compound & space group & system & method & remark & result & measured \\
\hline
tetragonal ZnYSn₂ & No. 139 & - & HSE06 & - & cell volume per atom 23 Å³ per atom & - \\
Al4P3Sb & I-42m & - & r²SCAN & - & formation energy -0.6 eV/atom & - \\
trigonal ScAlN₂ & No. 156 & at 7.5 GPa & PET-OMat-S (machine-learned potential) & - & cell volume per atom 12 Å³ per atom & - \\
trigonal LiYS₂ & No. 164 & - & SCAN0 & - & calculated minimum vertical band gap 4.577 eV & - \\
tetragonal Ba₂EuCaMg₂ & No. 139 & - & PBEsol & not the ground state & magnetization M 1.3 Bohr magnetons per atom & - \\
monoclinic bismuth pyrostannate & No. 12 & - & MACE-MPA-0 (machine-learned potential) & - & cell volume per atom 18 Å³ per atom & - \\
tetragonal RuCu₈ & No. 139 & in the RuNi₈ lattice & HSE06 & - & density of states within about 0.2 eV of the Fermi energy 0.441 states/eV per atom & - \\
monoclinic Na₂AcYS₄ & No. 10 & at 4.5 GPa & HSE06 & without LO-TO splitting & top zone-centre optical mode 296 cm^-1 & - \\
monoclinic AlB₃Sb₂As₂ & No. 8 & - & PBEsol & - & formation energy 0.3 eV/atom & - \\
hexagonal TiAgIn & No. 194 & - & PBEsol+SOC & - & density of states within about 0.2 eV of the Fermi energy 0.977 states/eV per atom & - \\
tetragonal V₄MoAl & No. 123 & - & r²SCAN & - & a 3.076 angstrom; c 8.812 angstrom; theoretical density 6.506 g/cm³; average distance from each atom to its closest neighbor 2.588 angstrom & - \\
monoclinic In₃GaAs₃Sb & No. 6 & +1.5% uniaxial deformation along [001], cell otherwise fixed & PBEsol & without LO-TO splitting & top zone-centre optical mode 220 cm^-1 & - \\
monoclinic Sn₃S₄Se₂ & No. 12 & - & r2SCAN+D3(BJ) & - & cell volume per atom 24 Å³ per atom & - \\
orthorhombic WPt₃ & No. 47 & - & HSE06 & - & calculated Eg 0.0 eV & - \\
cubic zinc(II) selenide & - & uniaxial strain ε = +1.5% along [001] & LDA & - & lowest q = 0 optical phonon frequency ν_opt (minus sign if imaginary) 216.8 cm^-1 & - \\
trigonal MgCdZnO₃ & No. 156 & +1.5% uniaxial deformation along [1-100], cell otherwise fixed & DD-r2SCANH & - & calculated minimum vertical band gap 2.272 eV & - \\
monoclinic nickel(II) tungstate & No. 13 & biaxially strained by +0.75% in the (010) plane & B1WC & not the ground state & magnetization M 0.3 Bohr magnetons per atom & - \\
tetragonal TiRhNi₂ & No. 139 & at 4.5 GPa & MACE-MPA-0 (machine-learned potential) & - & lowest q = 0 optical phonon frequency ν_opt (minus sign if imaginary) 138.7 cm^-1 & - \\
trigonal SrRu₂O₆ & No. 162 & biaxially strained by +1.6% in the (10-10) plane & optB88-vdW & without LO-TO splitting & top zone-centre optical mode 627 cm^-1 & unstrained SrRu2O6 (layered hexagonal, Ru honeycomb, P-31m): highest zone-centre phonon = 632.5 cm⁻¹ (powder, 300 K, polarized Raman) \\
cubic Nd₃SiN & No. 221 & - & PBEsol+U+SOC & - & density of states within about 0.2 eV of the Fermi energy 0.567 states/eV per atom; largest on-site spin moment 2.916 μ_B; maximum magnitude of the site-projected orbital moment 1.946 μ_B & - \\
orthorhombic Ta₃Al & No. 63 & - & EAM (force field) & doubtful: it relaxed to a cell whose proportions differ from the given one's by over 8% & cell volume per atom 18 Å³ per atom & - \\
monoclinic Ba₂La₂O₂Se₃ & No. 12 & - & r²SCAN & - & total (electronic + ionic) dielectric constant 15 & - \\
ReB2 & R-3m & -1.6% biaxial strain in the (10-10) plane & BEEF-vdW & - & calculated Eg 0.0 eV & - \\
tetragonal Mn₂PtGe & No. 123 & uniaxial strain ε = -1.2% along [100] & SCAN & - & magnetization M 2.0 Bohr magnetons per atom & - \\